DFT results

crystal  space group  system  experimental value  functional  remark  result
MgO6Sn2Zn3  P4mm  -  -  HSE06+D3(BJ)  -  calculated band gap 1.67 eV
Ge3Si2Sn3  Cm  under biaxial strain of +0.5% in the (001) plane  -  DFT-HSE06  -  longest distance from Si to its first shell of neighbours 2.628 Å; strain normal to the (001) plane -0.391 %
AuBa2Pt3Sn4  P-4m2  -  -  DFT (LDA)  -  density of states within about 0.2 eV of the Fermi level 0.504 states/eV per atom
Hg5MgSeTe5  P3m1  -  -  DFT-r2SCAN  -  density 7.089 g/cm³; mean distance to the nearest neighbour 2.797 Å; lattice constant a 4.586 Å; lattice constant c 22.43 Å; mean distance from the Hg site to its 4 nearest neighbours 2.826 Å
Pb4Cd2TeSSe4  C2  +1.6% biaxial strain in the (100) plane  -  evGW@r2SCAN  -  calculated smallest direct gap 1.192 eV
NiAs-type ScTe  P63/mmc  +0.75% shear strain between [1-100] and [11-20]  -  MS2  -  calculated band gap 0.00 eV
MoNb3Ta2W6  Immm  at 4.5 gigapascals  -  HISS  -  calculated band gap 0.00 eV
C2Ti2W  P4/mbm  -  -  PET-MAD-S 1.6 (machine-learned potential)  -  lowest optical phonon at the zone centre (negative if imaginary) 161.2 cm⁻¹
CsK2OCl  P4/mbm  -  -  GAM  -  volume 31.7 Å³ per atom
BiCeO2Te  P2_1/m  -  -  MACE-MPA-0 (machine-learned potential)  -  formation energy -2.00 eV per atom
CaIn7Ir2  I4/mmm  -  -  PET-OMat-S (machine-learned potential)  without LO-TO splitting  highest zone-center phonon 191 cm⁻¹
Ag4Cd2GeS8Si  Pm  +2% (001) biaxial strain, out-of-plane dimension fixed  -  DFT-HSE06  -  calculated band gap 1.95 eV
AsO16P3Sc2V2  Cm  AFM stacking of FM (001) layers  -  r2SCAN0  -  magnetic moment 0.00 μB per atom
Pd4Cd3  R-3  -  -  DFT-HSE06  -  formation energy -0.54 eV per atom
AlCrV  I4mm  -  -  MACE-MPA-0 (machine-learned potential)  -  volume 13.5 Å³ per atom
LaAlSiO  P63mc  at 7.5 GPa  -  PBEsol+D3(BJ)  -  calculated smallest direct gap 0.966 eV
Pb4CdS4Te  I4/m  +0.5% uniaxial strain along [100]  -  DFT-PBEsol  -  calculated smallest direct gap 0.761 eV
Li8Sn  I4/mmm  -  -  DFT-r2SCAN  -  density of states within about 0.2 eV of the Fermi level 0.325 states/eV per atom; elastic constant C11 40.01 GPa; elastic constant C12 2.48 GPa; elastic constant C13 7.11 GPa; elastic constant C33 52.14 GPa; elastic constant C44 12.19 GPa
C12H12S4  P2_1/c  at 4 gigapascals  -  HSE06+D3(BJ)  doubtful: the cell isn't fully relaxed  calculated band gap 1.93 eV
Sr2Sc2O5  P4/mmm  -3% uniaxial strain along [100], other dimensions held  -  DFT (LDA)  -  electron effective mass 0.74 electron masses
Ca3Mg4Sr  P4/mmm  -  -  DFT-PBEsol  -  bulk modulus 25 GPa
CoCuNi2Pd4  P4mm  under biaxial strain of +2% in the (001) plane  -  DFT-PBEsol  -  volume 12.9 Å³ per atom
As3GaIn3P  P4/mmm  under biaxial strain of +1.2% in the (001) plane  -  DFT-HSE06  -  calculated band gap 0.00 eV
Co5Si3U  P4/mmm  -  -  DFT-HSE06  -  magnetic moment 0.75 μB per atom
AuNi5  C2/m  at 16 GPa  -  DFT-PBEsol  -  volume 10.9 Å³ per atom
C10H18Br2N4S2Sn  P-1  under uniaxial strain of +2.4% in the [010] direction  -  r2SCAN+rVV10  doubtful: the cells may differ in a second way, such as a distortion that only some of them made, so their differences needn't come from the stated change  hole mass (harmonic mean over directions) 3.903 m_e
Ga2Ni3Sc  P6_3/mmc  under uniaxial strain of -1% in the [0001] direction  -  DFT-HSE06  -  calculated band gap 0.00 eV
Ag2Ca3P4Zn2  P-3m1  -  -  PET-OMat-S (machine-learned potential)  -  bulk modulus 64 GPa
AsCdGe2P3Zn  P1  -  -  WC  doubtful: it includes the strain energy of another functional's geometry  formation energy -0.12 eV per atom
alpha-cristobalite SiO2  P41212  -  shear modulus = 39.1 GPa (Hill average of Brillouin-scattering elastic constants), Young's modulus = 65.2 GPa (Hill average of Brillouin-scattering elastic constants), C11 = 59.4 GPa (Brillouin scattering), C12 = 3.8 GPa (Brillouin scattering), C13 = -4.4 GPa (Brillouin scattering)  DFT-PBEsol  -  shear modulus (Hill average) 39.53 GPa; Young's modulus (Hill average) 59.59 GPa; elastic constant C11 51.94 GPa; elastic constant C12 3.45 GPa; elastic constant C13 -8.13 GPa
Ti9Mn3CN2  P-3m1  -  -  DFT-HSE06  -  density of states within about 0.4 eV of the Fermi level 0.457 states/eV per atom; spin polarisation near the Fermi level -43.60 %; largest spin moment on one atom 4.323 μB
AuAg2S2  I4/mmm  -  -  DFT (LDA)  -  density of states within about 0.2 eV of the Fermi level 0.203 states/eV per atom